First-principles data

With HSE06@PBE, we obtain for the (010) face of orthorhombic MgZnO₂ (Pmc2₁) (11.2 Å film) a computed smallest direct gap of 3.512 eV. As measured, MgZnO2 (alloy, P63mc) has a band gap of 4.5 eV (film).
Calculations on the (112̄0) face of rhombohedral Ga₄AlAs₅ (R3m) (6.1 Å film) with optB88-vdW yield a computed smallest direct gap of 0.652 eV. When Al0.2Ga0.8As (alloy, F-43m) is measured, the band gap is 1.76 eV (film, low temperature, -400 mV bias, photocurrent onset).
Calculations on a sheet of Tl2Ti2AsPSe10 (Cm) (2 layers) with HSE yield a computed smallest direct gap of 1.681 eV.
Calculations on the (11-20) surface of ferroelectric LiNbO3 (R3c) (10.1 Å film) with HSE06@PBE yield a computed smallest direct gap of 5.080 eV. In experiments on bulk LiNbO3 (R3c), the smallest direct gap is 4.0 eV (single crystal, 298 K, direct transition).
Calculations on the (112̄0) face of trigonal GaAlNAs (P3m1) (9.0 Å film) with GGA-PBE yield a computed smallest direct gap of 0.274 eV.
Calculations on an isolated sheet of 4H-tin(IV) sulfide (1 layer) with r2SCAN+rVV10 yield a computed smallest direct gap of 2.144 eV. In experiments on bulk SnS2 (P-3m1), the smallest direct gap is 2.88 eV (optical measurement).
Calculations on tetragonal hafnium germanate (I4₁/a) with GGA-PBE yield a computed smallest direct gap of 4.200 eV.
Calculations on a (100) film of HfO2 (about 10 Å thick, with Se for the outermost O) with LAK yield a computed smallest direct gap of 1.300 eV.